Computed values

At the r2SCAN+U level, Ti2LaLiO6 in Pmc21 shows a formation energy per atom of -3.34 eV per atom. According to DFT-HSE06, CdNH2I in Pmma has a calculated bandgap of 3.38 eV. At the r2SCAN+rVV10 level, W4VS8Cl2 in P3m1 shows a V/N of 18.4 Å^3/atom. At the DFT-HSE06 level, PuBa2PoO6 in C2/m shows a calculated minimum direct band gap of 3.04 eV. At the r2SCAN+U level, LiCoPO4 in Cc shows a formation energy per atom of -2.28 eV per atom. According to DFT-r2SCAN, ThCeC in P4/nmm has a V/N of 24.2 Å^3/atom. According to DFT-r2SCAN, TiCr2S4 in Cm has a calculated density of 3.91 g/cc, an energy above the convex hull of competing phases of 19 meV atom⁻¹, a cohesion energy of 4.57 eV per atom and a density of states at the Fermi level of 0.23 per eV per atom. According to DFT-r2SCAN, Os5V3Si in P-6 has a calculated density of 15.31 g/cc, an energy above the convex hull of competing phases of 233 meV atom⁻¹, a cohesion energy of 6.70 eV per atom and a density of states at the Fermi level of 0.69 per eV per atom. In experiments on Ni2KS2 (I4/mmm), the volume is 18.44 Å³/atom (diffraction). According to DFT-PBE, Ni2KS2 in I4/mmm has a V/N of 18.5 Å^3/atom. According to DFT-PBE, CoY2NaO6 in P21/c has a V/N of 11.7 Å^3/atom. According to DFT-r2SCAN, CrMnLiF6 in P312 has a V/N of 11.1 Å^3/atom. According to DFT-r2SCAN, AlNi16Co6Lu6 in P3m1 has a calculated density of 9.74 g/cc, an energy above the convex hull of competing phases of 112 meV atom⁻¹, a cohesion energy of 4.81 eV per atom and a density of states at the Fermi level of 0.73 per eV per atom. According to r2SCAN+U, Ni5O6 in C2/m has a calculated density of 5.76 g/cc. At the r2SCAN+rVV10 level, CsAs4O6Cl in R-3m shows a magnetic moment of 0.00 μB/atom. At the DFT-r2SCAN level, LaHf2Zn9 in R-3m shows a formation energy per atom of -0.31 eV per atom. At the DFT-PBE level, CoMn2 in I4/mmm shows a magnetic moment of 0.00 μB/atom.